Simulation summary

MS2 predicts that Ba3Al2Sn2 [Immm] (under biaxial strain of +2.4% in the (001) plane) has a N(E) within ~0.2 eV of EF of 0.337 states/eV per atom.
DFT (LDA) gives ZrWSn2S4 [P-6m2] a N(E) within ~0.2 eV of EF of 0.302 states/eV per atom.
PBE+D3(BJ) gives WVS4 [P-6m2] (under biaxial strain of -1% in the (0001) plane) a N(E) within ~0.2 eV of EF of 0.322 states/eV per atom, a spin polarisation near the Fermi level of -31.02 % and a largest atomic spin magnetic moment of 0.580 μ_B.
revPBE gives LiPbBi [F-43m] a N(E) within ~0.2 eV of EF of 0.224 states/eV per atom and a mean Fermi speed of 4.341 10⁵ m/s.
DFT-r2SCAN predicts that Ni3Sb [Pm-3m] has a N(E) within ~0.2 eV of EF of 0.843 states/eV per atom and a mean Fermi speed of 2.791 10⁵ m/s.
DFT-PBEsol predicts that BaRhAgAs2 [I-4m2] (-1.5% biaxial strain in the (001) plane) has a N(E) within ~0.2 eV of EF of 0.758 states/eV per atom, an energy difference ΔE with respect to the unstrained lattice of 1.957 meV atom⁻¹ and a mean in-plane stress (negative in compression) of -0.632 GPa.
DFT-PBE predicts that SmPd2Ga2 [I4/mmm] (uniaxial strain ε = -2.4% along [100]) has a N(E) within ~0.2 eV of EF of 1.958 states/eV per atom, a spin polarisation near the Fermi level of 69.98 %, a largest atomic spin magnetic moment of 5.452 μ_B, an energy difference ΔE with respect to the unstrained lattice of 0.934 meV atom⁻¹ and a longitudinal stress in uniaxial tension (+) or compression (−) of -0.613 GPa.
DFT-PBE gives Au3Ag2 [P4/mmm] a N(E) within ~0.2 eV of EF of 0.267 states/eV per atom.
PW91 gives SnSi2 [Imma] (3 GPa) a N(E) within ~0.2 eV of EF of 0.142 states/eV per atom.
PBEsol+SOC gives W7Nb [P-4m2] a N(E) within ~0.2 eV of EF of 0.392 states/eV per atom.
DFT (LDA) predicts that ordered Hf0.4Zr0.2Ti0.4N [I4/mmm] (under biaxial strain of -0.75% in the (001) plane) has a N(E) within ~0.2 eV of EF of 0.376 states/eV per atom.
optB88-vdW gives LiTiO2 [I41/amd] a N(E) within ~0.2 eV of EF of 0.322 states/eV per atom.
DFT (LDA) gives LiCu2P2 [I4/mmm] a N(E) within ~0.2 eV of EF of 0.182 states/eV per atom.
DFT-PBE gives L12 Fe3Ge a N(E) within ~0.2 eV of EF of 0.738 states/eV per atom, a mean Fermi speed of 2.552 10⁵ m/s, a spin polarisation near the Fermi level of -54.16 %, a largest atomic spin magnetic moment of 2.176 μ_B, an orientationally averaged unscreened plasma frequency of 3.651 eV and a ρ0λ averaged over transport directions of 11.43 10⁻¹⁶ Ω m². In the lab, it shows an ordered moment of 2.2 μB (for Fe, by magnetisation measurements).
r2SCAN+rVV10 gives Ga3NSb2 [I-4m2] a N(E) within ~0.2 eV of EF of 0.304 states/eV per atom.
DFT-PBEsol predicts that CaF2-type NiSi2 (uniaxial strain ε = -1.5% along [001]) has a N(E) within ~0.2 eV of EF of 0.294 states/eV per atom, a mean Fermi speed of 6.613 10⁵ m/s, an energy difference ΔE with respect to the unstrained lattice of 0.658 meV atom⁻¹ and a longitudinal stress in uniaxial tension (+) or compression (−) of -1.041 GPa.
revPBE predicts that SrAg4PSb [R3m] has a N(E) within ~0.2 eV of EF of 0.153 states/eV per atom.
DFT (LDA) predicts that epsilon-FeSi-type NiSi (under biaxial strain of +1% in the (001) plane) has a N(E) within ~0.2 eV of EF of 0.320 states/eV per atom, an energy difference ΔE with respect to the unstrained lattice of 0.999 meV atom⁻¹ and a mean in-plane stress (negative in compression) of 1.513 GPa.
DFT-PBE predicts that Ru2Co [C2/c] (constrained to the Ru2Rh lattice) has a N(E) within ~0.2 eV of EF of 1.164 states/eV per atom, a spin polarisation near the Fermi level of -7.06 % and a largest atomic spin magnetic moment of 0.995 μ_B.
DFT-PBEsol gives ordered W0.4Mo0.6 [Fmmm] a N(E) within ~0.2 eV of EF of 0.543 states/eV per atom.
DFT-PBE predicts that TiMoN [P3m1] has a N(E) within ~0.2 eV of EF of 0.403 states/eV per atom and a mean Fermi speed of 4.921 10⁵ m/s.
WC gives TaCu [P4/mmm] a N(E) within ~0.2 eV of EF of 0.882 states/eV per atom.
DFT (LDA) gives BaIn4Ga3 [P4/mmm] a N(E) within ~0.2 eV of EF of 0.279 states/eV per atom.
DFT-r2SCAN predicts that CdSnPAs [R3m] (remark: doubtful) has a N(E) within ~0.2 eV of EF of 0.048 states/eV per atom.
DFT-r2SCAN predicts that α-ThSi2-type SrSi2 (uniaxial strain ε = -1.2% along [001]) has a N(E) within ~0.2 eV of EF of 0.284 states/eV per atom, an energy difference ΔE with respect to the unstrained lattice of 1.591 meV atom⁻¹ and a longitudinal stress in uniaxial tension (+) or compression (−) of -1.793 GPa.
DFT-PBE gives Ta2TiVB4 [P2/m] (constrained to the Ta2TiVC4 lattice) a N(E) within ~0.2 eV of EF of 0.244 states/eV per atom.
DFT (LDA) gives TaWC2 [R-3m] (+2.25% shear strain between [11-20] and [0001]) a N(E) within ~0.2 eV of EF of 0.374 states/eV per atom, a mean Fermi speed of 7.474 10⁵ m/s, an energy difference ΔE with respect to the unstrained lattice of 4.640 meV atom⁻¹ and a τ of 6.357 GPa.
MS2 predicts that CoNi2Si6 [Immm] (10 GPa) has a N(E) within ~0.2 eV of EF of 0.118 states/eV per atom.
DFT-PBE gives Mg3Pb [P63/mmc] a N(E) within ~0.2 eV of EF of 0.413 states/eV per atom.
DFT-r2SCAN predicts that W2CO [P-6m2] has a N(E) within ~0.2 eV of EF of 0.477 states/eV per atom and a mean Fermi speed of 5.648 10⁵ m/s.
DFT-PBE predicts that HfTiTa2N4 [P2/m] has a N(E) within ~0.2 eV of EF of 0.386 states/eV per atom.
PBE+U+D3(BJ) predicts that Cu2CdSnO4 [P-3m1] has a N(E) within ~0.2 eV of EF of 0.556 states/eV per atom and a largest atomic spin magnetic moment of 0.002 μ_B.